DFT results

We ran PET-OMAD-S (machine-learned potential) on rock-salt YAs and found that its V/N is 23.8 A^3/atom. Measurements on it find a volume of 24.21 Å³/atom (diffraction).
We ran GGA-PBE on Mg2Zn2SeTe3 (Pmm2) and found that its formation energy from the elements is -0.72 eV/atom.
We ran PBE+D3(BJ) on a two-dimensional structure of AlBN2 (remark: doubtful: it includes the strain energy of another functional's geometry) and found that its mixing energy relative to isostructural BN and AlN sheets is 291.4 meV atom⁻¹.
When the (11-20) surface of Ba2N (barium nitride) (R-3m) (5.9 Å film) is calculated with DFT-LDA, the WF is 0.75 eV.
When a two-dimensional structure of WS2 (tungsten sulfide) (P6_3/mmc) (5 layers) is calculated with PBE+D3(BJ), the energy of cleavage is 0.59 J m-2.
When AgAlSSe (Cc) is calculated with PET-OMAD-S+D3(BJ) (machine-learned potential), the Hill-averaged shear modulus GH is 13.03 GPa, the Hill Young's modulus EH is 36.32 GPa, the Poisson's ratio (Hill) is 0.394, the aggregate compressional wave velocity VP is 3.961 km/s, the transverse sound velocity vt of the polycrystalline aggregate is 1.656 km/s and the Debye temperature from elastic wave velocities is 200.6 K.
When ordered Hf0.5Ti0.5O2 (Cm) is calculated with GGA-PBE, the a-axis length is 12.89 Å, the b-axis length is 3.901 Å, the length of lattice vector c is 6.812 Å and the angle between the a and c axes of the conventional cell is 107.3 degrees.
When a neutral vacant As site (next to 6 Ag and 3 Ca) in CaAgAs (calcium silver arsenide) (P31m) (27-atom cell) is calculated with r²SCAN (remark: doubtful), the total spin moment per cell is 0.003 μ_B and the largest single-site spin moment (m_max) is 0.000 μ_B.
We ran GGA-PBE on a neutral C-on-N antisite in Ti2CN (Pmm2) (32-atom cell) and found that its average outward displacement of the defect's nearest neighbors is 0.006 Å and its displacement d_max of the most displaced host atom is 0.025 Å.
When a neutral Hf interstitial in Hf3ZrO8 (Amm2) (24-atom cell, from the pure elements) is calculated with GGA-PBE (remark: doubtful: it includes the strain energy of another functional's geometry), the energy of formation is 5.08 eV.
When a (11-20)-oriented Pb3Sn2SSe4 surface (R3m) (4.2 Å film) is calculated with r²SCAN, the IP is 4.80 eV.
We ran GGA-PBE on NaYF4 (sodium yttrium fluoride) (R-3m) (remark: doubtful: it includes the strain energy of another functional's geometry) and found that its formation energy from the elements is -3.62 eV/atom. Experiment gives NaYF4 (alloy, P-6) a formation enthalpy of -2311 kJ/mol (298 K, oxide melt solution calorimetry).
When the (110) surface of Fe-Pt-Ni compound FePtNi2 (Pmmm) (4.1 Å film) is calculated with PET-OMat-S (machine-learned potential), the specific surface energy is 1.78 J m-2.
We ran GGA-PBEsol on a (100)-oriented HfTiGeSi3 surface (C2) (4.3 Å film) and found that its mean NN distance is 2.516 Å, its z_max − z_min of the slab's atomic positions is 2.858 Å and its min. internuclear distance is 2.458 Å.
When the Au-In-Ga compound Au2InGa2 (P6_3/mmc) is calculated with GGA-PBEsol, the N(E) within ~0.2 eV of EF is 0.366 states/eV per atom.
When elpasolite Cs2AgSbCl6 is calculated with PET-OMAD-S+D3(BJ) (machine-learned potential), the formation energy from the elements is -1.42 eV/atom.
When a substitutional In impurity at the Sn site (6-fold site) in Sn3N4 (tin nitride) (I4_1/amd) (1 in 12) is calculated with GGA-PBEsol (remark: doubtful: the moment doesn't fit the electron count, so bands are partly filled on this k-mesh), the total spin moment per cell is 0.746 μ_B and the largest single-site spin moment (m_max) is 0.074 μ_B.
We ran RPBE on a (001)-oriented MnP-type NiSi surface (11.3 Å film) and found that its N(E) within ~0.2 eV of EF is 0.404 states/eV per atom.
When the (11-20) surface of MgS2 (magnesium sulfide) (R-3m) (9.8 Å film) is calculated with rVV10 (remark: doubtful: it includes the strain energy of another functional's geometry), the specific surface energy is 0.76 J m-2.
When the (010) surface of Ti-Ni-Al compound TiNiAl4 (Amm2) (3.9 Å film) is calculated with DFT-LDA, the N(E) within ~0.2 eV of EF is 0.608 states/eV per atom.
When a (11-20)-oriented Ti2VCN2 surface (P3m1) (5.9 Å film) is calculated with GGA-PBEsol, the mean NN distance is 1.963 Å, the z_max − z_min of the slab's atomic positions is 4.499 Å and the min. internuclear distance is 1.870 Å.
We ran GGA-PBEsol on ordered Sn0.25Si0.75C (P-43m) and found that its V/N is 11.7 A^3/atom.
We ran GGA-PBE on the (100) surface of GaSb (gallium antimonide) (I-4m2) (13.9 Å film) and found that its mean NN distance is 2.840 Å, its z_max − z_min of the slab's atomic positions is 11.30 Å and its min. internuclear distance is 2.790 Å.
When LiZnPTe4 (I-4) is calculated with GGA-PBEsol, the V/N is 30.1 A^3/atom.